LiC2O2 (No. 12), +1% biaxial strain in the (010) plane / HISS / volume: 11.2 Å³/atom
Gd3GaC (Pm-3m) / r²SCAN / volume: 23.6 Å³/atom
Mo3Ru (P4/mmm) / PET-OMAD-S (machine-learned potential) / volume: 14.9 Å³/atom
NaTaO3 (Cmmm) / SevenNet-l3i5 (machine-learned potential) / volume: 13.2 Å³/atom [measured: NaTaO3 (Pnma): volume = 11.74 Å³/atom (diffraction)]
ordered Al0.5Ga0.5N (No. 115) / GGA-PBEsol / volume: 10.9 Å³/atom
β-HgS (F-43m) / PET-OMAD-S (machine-learned potential) / volume: 25.3 Å³/atom [measured: volume = 25.05 Å³/atom (diffraction)]
BaMgO2 (No. 51) / PET-OMat-S (machine-learned potential) / volume: 20.2 Å³/atom
stannite Cu2HgGeS4 (I-42m), -2.25% uniaxial strain along [110] / HSE / volume: 20.0 Å³/atom [measured: unstrained Cu2HgGeS4 (I-42m): volume = 19.84 Å³/atom (diffraction)]
TiPtAu2 (No. 123) / HSE / volume: 16.7 Å³/atom
Ta2AuAl (No. 123) / DFT-LDA / volume: 16.1 Å³/atom
V2Pt3Zn (No. 123), -1.5% uniaxial strain along [001] / DFT-LDA / volume: 13.5 Å³/atom
Ga2Al4AsSb5 (No. 156) / mBEEF / volume: 28.1 Å³/atom
Hf3Ti2In (No. 65) / PET-MAD-S 1.6 (machine-learned potential) / volume: 20.3 Å³/atom
GaRh3 (No. 139) / PET-OMAD-S (machine-learned potential) / volume: 13.5 Å³/atom
KLiCdSe2 (No. 156) / PET-MAD-S 1.6 (machine-learned potential) / volume: 26.2 Å³/atom
Hf2Nb2Ga (No. 139) / r2SCAN+SOC / volume: 18.8 Å³/atom
Ag2ZnGeS3Te (No. 8) / MN15 / volume: 23.0 Å³/atom
PdAu3Zn4 (No. 123) / r²SCAN / volume: 15.2 Å³/atom
MnFe2Ni (No. 139), +2% biaxial strain in the (001) plane / PET-OMat-S (machine-learned potential) / volume: 11.5 Å³/atom
1T-vanadium(IV) sulfide, +1.2% uniaxial strain along [11-20] / rVV10 / volume: 17.8 Å³/atom
strontium zincate (SrZnO2) (No. 62) / r2SCAN+D3(BJ) / volume: 13.6 Å³/atom [measured: volume = 13.90 Å³/atom (diffraction)]
AlLaZnIn2 (No. 119) / PBEsol+D3(BJ) / volume: 22.1 Å³/atom
B2 NiMn, +4.5% uniaxial strain along [001] / PET-OMat-S (machine-learned potential) / volume: 12.4 Å³/atom [measured: unstrained NiMn (Pm-3m): volume = 13.23 Å³/atom (diffraction)]
Cs3Li3Sb2 (R-3m) / SCAN+rVV10 / volume: 38.9 Å³/atom
HPbSeCl (No. 12) / DFT-LDA / volume: 22.5 Å³/atom
Ga2B4As3Bi3 (No. 156) / MACE-MPA-0 (machine-learned potential) / volume: 20.3 Å³/atom
LaCuSnS3 (No. 11) / CHGNet 0.3.0 (machine-learned potential) / volume: 24.8 Å³/atom
Sc6Bi4SeS (No. 12) / DFT-LDA / volume: 22.7 Å³/atom
Ga2Al2Te5S (No. 8) / HSE06+D3(BJ) (remark: doubtful: this method may have relaxed the cell to another structure than the given one) / volume: 25.9 Å³/atom
CrAl3 (I4/mmm) / AM05 (remark: not the ground state) / volume: 14.0 Å³/atom
Ta5Mo2 (No. 139) / GGA-PBEsol / volume: 16.9 Å³/atom
VIrAl2 (No. 123) / DFT-LDA / volume: 13.6 Å³/atom